First-principles data

Cd2Mg3Se6Zn (P-4m2, no. 115) by SCAN+rVV10 -> computed minimum vertical band gap 2.017 eV
InAl4N2P3 (R3m) by HSE06 hybrid DFT -> computed minimum vertical band gap 0.590 eV
Hg3Zn4Se7 (R3) by GAM (remark: doubtful: the gap is so narrow that the bands may be crossed or inverted) -> computed minimum vertical band gap 0.143 eV
NaYS2 (sodium yttrium sulfide) (R-3m, no. 166) by HSE06 hybrid DFT -> computed minimum vertical band gap 4.184 eV
1T-hafnium disulfide (P-3m1, no. 164), biaxially strained by +1.5% in the (0001) plane by HSE06+D3(BJ) -> computed minimum vertical band gap 2.755 eV
chalcopyrite cadmium germanium arsenide by HISS -> computed minimum vertical band gap 0.775 eV; vs lab value: band gap 0.57 eV
AlAsGaIn2P3 (Cm, no. 8), biaxially strained by +0.5% in the (010) plane by DD-r2SCANH -> computed minimum vertical band gap 1.856 eV
Na2RbS6Sc3 (Cm, no. 8) by LAK -> computed minimum vertical band gap 2.910 eV
Ra3CaO4 (Cmmm) by HISS+SOC -> computed minimum vertical band gap 3.021 eV, Hill-averaged shear modulus GH 35.32 GPa, Young's modulus E in the Hill approximation 91.92 GPa, Poisson's ratio (Hill) 0.301, polycrystalline longitudinal sound velocity 3.977 km s⁻¹, transverse elastic wave velocity in the polycrystal 2.121 km s⁻¹
GaIn2Na3O6 (P-31m, no. 162), uniaxially strained by -2% along [0001] by evGW0@r2SCAN -> computed minimum vertical band gap 4.495 eV
BeGeN2 (I-42d, no. 122), biaxially strained by -0.8% in the (100) plane by TM -> computed minimum vertical band gap 3.162 eV; vs lab value: unstrained BeGeN2 (Pmc21): band gap 4.9 eV (powder, diffuse reflectance)
In4Al3As2Sb5 (R3m), +3% uniaxial strain along [0001], other dimensions held by HISS -> computed minimum vertical band gap 0.311 eV, strain energy 9.437 meV atom⁻¹, axial stress under uniaxial loading (tensile positive) 3.274 GPa
2H-CuO2Y, uniaxially strained by +1.6% along [0001] by HSE06 hybrid DFT -> computed minimum vertical band gap 4.111 eV, strain energy 2.766 meV atom⁻¹, axial stress under uniaxial loading (tensile positive) 3.639 GPa
c-boron arsenide, under uniaxial strain of +2% in the [001] direction, other dimensions fixed by r2SCAN meta-GGA -> computed minimum vertical band gap 3.305 eV; vs lab value: unstrained BAs (zinc blende, F-43m): smallest direct gap 4.12 eV (300 K, spectroscopic ellipsometry)
Ba3O4Pt (I4/mmm, no. 139) by GW (G0W0 from r2SCAN) -> computed minimum vertical band gap 2.884 eV
Al2GaSb3 (C222_1, no. 20) by DD-r2SCANH+SOC -> computed minimum vertical band gap 1.369 eV